Computed values

crystal & space group & system & functional & result & experiment \\
\hline
IrAsSe & Pca21, No. 29 & - & r2SCAN+rVV10 & shear elastic modulus 112 GPa; tensile modulus 276 GPa & - \\
Pd3Al4 & Cmmm, No. 65 & - & r²SCAN & net spin moment 0.0 μB/atom & - \\
SnGe9 & I-4 & - & r²SCAN & ρ 5.36 g cm⁻³; energy above the convex hull of competing phases 17 meV atom⁻¹; E_coh 3.80 eV/atom & - \\
anatase (TiO2) & - & (100) slab, on: cation & r²SCAN & adsorption energy E_ads of H2O on a surface metal or metalloid cation -0.71 eV; adsorption energy E_ads of NH3 on a surface metal or metalloid cation -0.90 eV; E_ads(H2O) − E_ads(NH3) on a metal or metalloid ion 0.19 eV & - \\
Ni8PdPt3Ir4O32 & P2, No. 3 & - & r²SCAN & ρ 8.65 g cm⁻³; energy above the convex hull of competing phases 60 meV atom⁻¹; E_coh 4.50 eV/atom; electronic DOS g(E_F) 0.29 per eV per atom & - \\
CsCdAl3Sn2Ge6Te4 & R-3m, No. 166 & - & r2SCAN+rVV10 & ρ 4.61 g cm⁻³; energy above the convex hull of competing phases 54 meV atom⁻¹; E_coh 3.50 eV/atom & - \\
MgSn2(BO3)2(CO3)2 & R-3, No. 148 & - & r2SCAN+rVV10 & cell volume per atom 10 Å^3/atom & - \\
CaY4AgAlBi & Fmmm, No. 69 & neutral missing bismuth atom & GGA-PBEsol & ΔM_tot per vacancy 0.00 μ_B & - \\
Ni6GeO8 & Fm-3m, No. 225 & - & r2SCAN+U & formation energy from the elements -1.4 eV/atom & - \\
Y7Sc4AlN12 & Cm, No. 8 & - & r2SCANh & net spin moment 0.0 μB/atom & - \\
Cu3PSe3S & Cm & - & HSE & calculated E_g (direct) 1.51 eV; calculated band gap with SOC 1.44 eV; ρ 5.10 g cm⁻³; energy above the convex hull of competing phases 15 meV atom⁻¹ & - \\
Ga2GeSiSe2 & R3m, No. 160 & - & r2SCAN+rVV10 & cell volume per atom 24 Å^3/atom & - \\
α-PbO2-type MgF2 & - & - & r²SCAN & shear elastic modulus 53 GPa; tensile modulus 136 GPa & MgF2 (P42/mnm): shear modulus = 54.7 GPa, Young's modulus = 115 GPa \\
Ba3Ru4Ga12 & P4/mmm & - & r²SCAN & cell volume per atom 23 Å^3/atom & - \\
Li6Mg6In6Te17Se & P1, No. 1 & - & HSE & calculated E_g (direct) 2.25 eV; calculated band gap with SOC 2.01 eV & - \\
A-type Nd2O3 & - & (01-11) slab & r²SCAN & adsorption energy of the undissociated CH4 molecule with the r²SCAN meta-GGA -0.18 eV & - \\
β-KrF2 & - & - & HSE & calculated band gap 4.8 eV & - \\
Li8Sr2Al2Sb2Se5 & R-3m & - & r²SCAN & formation energy from the elements -1.3 eV/atom & - \\
Ba2AlNbO6 & P63mc, No. 186 & - & r²SCAN & cell volume per atom 14 Å^3/atom & - \\
SiPCl & R3m, No. 160 & - & HSE & calculated band gap 3.1 eV & - \\
LiSr6La2V3O16 & C2/m, No. 12 & - & r2SCAN+U & calculated band gap 0.7 eV & - \\
AlPaO4 & I41/amd, No. 141 & nitrogen at the oxygen position & r²SCAN & width of the acceptor-related luminescence band at room temperature 0.70 eV & - \\
In(TeO4)(OH) & P-1, No. 2 & - & r²SCAN & net spin moment 0.0 μB/atom & - \\
wurtzite BP & P63mc, No. 186 & - & r²SCAN & formation energy from the elements -0.5 eV/atom & BP (F-43m): formation enthalpy = -115.5 kJ/mol (298 K, fluorine combustion calorimetry) \\